Computed values

| Compound | Symmetry | System | measured | Method | Remark | Highest Γ-point phonon frequency [1/cm] |
|---|---|---|---|---|---|---|
| C | Fd-3m | - | highest zone-centre phonon 1332 cm⁻¹ (diamond, single crystal, T2g, Raman) | revTPSS | without LO-TO splitting | 1299 |
| rhombohedral Cu3Rh | R-3m | - | - | MACE-MPA-0 (machine-learned potential) | without LO-TO splitting | 234 |
| alpha-quartz SiO2 | P3221 | - | highest zone-centre phonon 1157 cm⁻¹ (1.5 K, infrared reflectivity fit) | PBE | without LO-TO splitting | 1137 |
| hexagonal MoSeTe | P-6m2 | (0001) in-plane biaxial strain of -2% | - | rev-vdW-DF2 | without LO-TO splitting | 337 |
| hexagonal Na2SrSnO4 | P-6m2 | - | - | MACE-MPA-0 (machine-learned potential) | without LO-TO splitting | 634 |
| rhombohedral ZnSiN2 | R3m | (0001) in-plane biaxial strain of +0.8% | - | PBE+D3(BJ) | without LO-TO splitting | 997 |
| WTiO4 | Cmmm | - | - | PET-OMAD-S (machine-learned potential) | without LO-TO splitting | 697 |
| monoclinic GeHf2O6 | C2 | - | - | MACE-MPA-0 (machine-learned potential) | without LO-TO splitting | 855 |